The (110) surface of BiAl₂Sb (space group I4̄2d, tetragonal) was studied in r2SCAN+rVV10, where its surface energy equals 0.67 J/m2.
Within r2SCAN+rVV10, PtNaSeS (space group C2/m, monoclinic) is found to have a volume of 19.4 Å³/atom.
Within r2SCAN+rVV10, Pt₂SiS₆ (space group C2/m, monoclinic) is found to have a volume of 19.3 Å³/atom.
CuAg₂AsS₄ (space group C2, monoclinic) was studied in DFT (r2SCAN), where its maximum directional lattice thermal conductivity at room temperature from the Boltzmann transport equation with r2SCAN equals 0.36 W/(m K).
Within r2SCAN+U, MoBO₃ (space group R3̄c, rhombohedral) (temperature: 300) is found to have a four-phonon contribution to the total scattering rate of heat-carrying phonons at room temperature (BTE, r2SCAN+U) of 3.1 %, a r2SCAN+U BTE phonon MFP at 50% thermal conductivity accumulation at room temperature of 94.6 nm and a relative increase in r²SCAN+U κph at room temperature with isotope scattering switched off of 8.1 %.
Within DFT (r2SCAN), Bi₂Dy₂Pr₂O₈BrCl (space group P4mm, tetragonal) (carriers: electrons, per-atom: 0.05) is found to have a Tc at 0.05 e/atom electron doping (r2SCAN) of 2.5 K, a r2SCAN superconducting transition temperature from anisotropic theory with 0.05 added electrons per atom of 7.2 K, a r2SCAN electron-phonon coupling constant λ at a doping of 0.05 electrons per atom of 0.55 and an ω_log (r2SCAN, electron doping of 0.05 e/atom) of 16.1 meV.
Within r2SCAN, harmonic, WMgO₄ (space group Cmmm, orthorhombic) is found to have a min. optical phonon freq. at Γ (DFT-r2SCAN, neg. if imag.) of -215 cm⁻¹, a frequency of the top phonon branch at Γ at the r2SCAN level, ignoring LO-TO splitting of 872 cm⁻¹, a r2SCAN frequency of the softest cell-doubling mode (imaginary shown as negative) of -183 cm⁻¹, a phonon ω_min (r2SCAN, negative if imaginary, else 0) of -215 cm⁻¹ and a maximum phonon energy ħω_max (r²SCAN) of 904 cm⁻¹. When WMgO4 (P2/c) is measured, the highest zone-centre phonon is 917 cm⁻¹ (Raman spectroscopy).
Within DFT (r2SCAN), Cr2PN3 (space group Cmc21) is found to have a magnetic moment of 0.00 μ_B/atom.